First-principles data

tetragonal GeSn₃ (P4̄m2, no. 115) was studied in PBE, where its volume equals 33.3 Å³/atom.
tetragonal VNbO₄ (I4̄m2, no. 119) (-0.75% uniaxial deformation along [001]) was studied in PBE, where its lattice constant a equals 3.892 Å, its lattice constant c equals 9.771 Å, its density equals 4.663 g/cm³, its mean distance to the nearest neighbour equals 1.988 Å, its shortest distance from O to its first shell of neighbours equals 1.984 Å and its longest distance from O to its first shell of neighbours equals 2.057 Å.
Within PBE+U, monoclinic Sb₂VMoO₈ (Pc, no. 7) is found to have a calculated gap between filled and empty bands at the mesh's k-points, which can be wider than the band gap (0 if under 0.1 eV) of 1.37 eV.
Experiment gives SiO2 (quartz, P3121) at ambient pressure a band gap of 9.0 eV (approximate). Within PBE, α-quartz SiO2 (P3221) (at 4 GPa) is found to have a calculated band gap of 6.14 eV.
orthorhombic indium(II) sulfide (Pnnm, no. 58) was studied in PBE, where its lowest optical phonon at the zone centre (negative if imaginary) equals 38.38 cm⁻¹.
Within PBE, Sn3Zn3As4 (P-42m) (remark: doubtful: it relaxed to a cell whose proportions differ from the given one's by over 8%) is found to have a density of states within about 0.2 eV of the Fermi level of 0.246 states/eV per atom.
Experiment gives Cr (Im-3m) a volume of 11.99 Å³/atom (diffraction). bcc chromium metal was studied in RPBE, where its volume equals 11.7 Å³/atom.
Within PBE, CdHgZnSe3 (Cm) (on the lattice of CdHgZnS3) is found to have a calculated smallest direct gap of 0.373 eV.
cubic Ti₄C₃N (Pm3̄m, no. 221) was studied in LDA, where its volume equals 9.6 Å³/atom.
Experimentally, unstrained CoFe (Pm-3m) has a volume of 11.66 Å³/atom (diffraction). orthorhombic CoFe (Amm2, no. 38) (-0.5% uniaxial deformation along [001]) was studied in PBE, where its volume equals 11.4 Å³/atom.
Within PBEsol, a 2D sheet of BiSbSeTe₂ (uniaxial strain of +4.5% in the sheet plane, transverse to the shortest primitive vector) is found to have an ionization energy of 5.16 eV.
When unstrained ZnAl2O4 (Fd-3m) is measured, the volume is 9.44 Å³/atom (diffraction). Within MACE-MPA-0 (machine-learned potential), ZnAl2O4 spinel (Fd-3m) (-2.4% uniaxial strain along [001]) is found to have a volume of 9.7 Å³/atom.
Within PBEsol, cubic thulium monoarsenide (Fm3̄m, no. 225) (same cell size and shape as TmSb) (remark: doubtful: the cells may be in different spin or electronic states, so their differences needn't come from the stated change) is found to have a net magnetic moment of 0.81 μB/atom.
CuGaSTe (R3m) was studied in PBEsol+D3(BJ), where its lowest optical phonon at the zone centre (negative if imaginary) equals 39.03 cm⁻¹.
trigonal MoRuN₂ (P3m1, no. 156) (external pressure of 20 GPa) was studied in r2SCAN, where its change in volume equals -6.108 %.
Within r2SCAN, Ge3SiO8 (P2) (-1% biaxial strain in the (001) plane) (remark: doubtful) is found to have a hole mass (harmonic mean over directions) of 1.022 m_e.